DFT results

compound, symmetry, system, functional, remark, result, measured
CsBrCl2, R-3m, -, DFT (r2SCAN), -, m_e* 1.07 m₀, -
ScZrN2, P4/mmm, -, r2SCAN-L, -, average volume per atom 11.7 Å3/atom, -
Ag2BrI, -, "freestanding sheet, two layers, turned 180°, I over Ag", DFT (LDA), doubtful, electron affinity 5.14 eV, -
Zr4NiCo, I422, -, DFT (LDA), -, density of states within about 0.4 eV of the Fermi energy 1.218 states/eV per atom, -
LaFI2, -, "sheet, two layers, parallel, I over La", rev-vdW-DF2, -, ionization potential 6.57 eV, -
Hf2ZrTiC2Si2, Pm, 1 + 1 superlattice, DFT-PBEsol, -, average volume per atom 14.5 Å3/atom, -
Cr4CoNiB4, Pmmm, 1 + 1 superlattice, MACE-MPA-0 (machine-learned potential), -, average volume per atom 8.7 Å3/atom, -
PtSe2, R-3m, -, r2SCAN+rVV10, -, average volume per atom 22.7 Å3/atom, PtSe2 (P-3m1): volume 20.18 Å³/atom (diffraction)
Li2LaBiSe4, P2/m, -, DFT-PBEsol, -, hole effective mass (harmonic mean over directions) 0.322 m₀, -
YbPdSb, F-43m, -, DFT-PBEsol, -, Poisson's ratio from the Hill-averaged bulk and shear moduli 0.318; longitudinal acoustic velocity (polycrystalline average) 3.714 km/s; v_t (polycrystal) 1.919 km/s; θ_D from elastic constants 224.9 K, -
SrRhNiBiSb, P4/nmm, 1 + 1 superlattice, DFT (r2SCAN), -, average volume per atom 22.2 Å3/atom, -
GeC, Cmmm, -, DFT-PBEsol, -, average volume per atom 16.3 Å3/atom, -